We ran r²SCAN+rVV10 on Bi₈MnSb₃S₁₆Br₄ (P1̄) and found that its cell volume per atom is 24.2 Å^3/atom.
We ran r²SCAN+rVV10 on Ca2PtN2 (I4/mmm) and found that its cell volume per atom is 15.8 Å^3/atom.
When Cu2CdSnS4 (Pmn21) is calculated with r2SCAN meta-GGA, the cell volume per atom is 21.2 Å^3/atom.
When CaFe2O4-type SrY₂O₄ is calculated with r2SCAN meta-GGA, the cell volume per atom is 14.6 Å^3/atom. As measured, it has a volume of 14.58 Å³/atom (diffraction).
When ordered RhIn₀.₂Ga₀.₈ (P4/mmm) is calculated with r2SCAN meta-GGA, the cell volume per atom is 14.1 Å^3/atom.
We ran r2SCAN meta-GGA on V₆₄C₁₅S (I4̄m2) (ISPIN = 1) and found that its cell volume per atom is 11.9 Å^3/atom.
We ran HSEsol on Ge38Sb7AsI8 (R3) and found that its cell volume per atom is 23.3 Å^3/atom.
When ScAl₃ (P6₃/mmc) is calculated with r2SCAN meta-GGA, the cell volume per atom is 17.2 Å^3/atom.